Computed values

- NaGaSSe, free-standing 2D crystal, at the lattice parameters of InGaSSe: GGA-PBE theoretical band gap 0.0 eV
- 2H-CuGaO2 (space group P63/mmc), +3% biaxial strain in the (0001) plane: HSEsol theoretical band gap 1.9 eV [measured: unstrained CuGaO2 (Pna21): band gap = 1.47 eV (powder, diffuse reflectance absorption edge)]